In experiments on unstrained AsB (zinc blende, F-43m), the smallest direct gap is 4.12 eV (300 K, spectroscopic ellipsometry). We ran M05-2X on cubic AsB ([110]–[001] shear strain: +1.8%) and found that its calculated minimum direct band gap is 6.050 eV. We ran hybrid DFT (HSE06) on Rh2InSn (P4/mmm) and found that its lowest Γ-point phonon frequency excluding acoustic modes (imaginary reported as negative) is 105.7 1/cm. When BaO8Sb2Sn (P-3m1, no. 164) is calculated with hybrid DFT (HSE06), the calculated energy band gap is 3.1 eV. We ran DFT (r2SCAN) on AgAu2Ga2 (P-3m1, no. 164) and found that its heat of formation is -0.1 eV atom⁻¹.